DFT results

(010)-oriented ordered NiGe₀.₅Si₀.₅ surface (space group P2₁/m, #11), film 6.7 angstroms in thickness / LDA / work function 4.70 eV
(101̄0)-oriented MoVN₂ surface (space group P6₃/mmc, #194), film 4.8 angstroms in thickness / LDA / work function 5.10 eV
(100)-oriented NbSiAs surface (space group P4/nmm, #129), film 6.9 angstroms in thickness / PBEsol / work function 4.53 eV
(112̄0)-oriented O3-sodium cobalt oxide surface (space group R3̄m, #166), film 7.3 angstroms in thickness / PW91 / work function 3.41 eV
(112̄0)-oriented CoRh surface (space group P6̄m2, #187), film 9.2 angstroms in thickness / PBEsol / work function 4.61 eV
(0001)-oriented C40 niobium disilicide surface, film 4.4 angstroms in thickness / revPBE / work function 4.23 eV [observed: NbSi2 (P6222): work function 4.2 eV]
(110)-oriented fcc palladium surface, film 11.0 angstroms in thickness / vdW-DF-C09 / work function 4.81 eV [observed: work function 5.07 eV ((110) face, from a review of measurements)]
mackinawite (iron(II) sulfide) (space group P4/nmm, #129), 2D slab, 2 ML / rVV10 (remark: doubtful) / work function 4.96 eV